* alpha-GeSe (Pnma): HSE03 calculated minimum direct energy gap 1.291 eV [expt.: smallest direct gap = 1.15 eV (single crystal, room-temperature absorption)]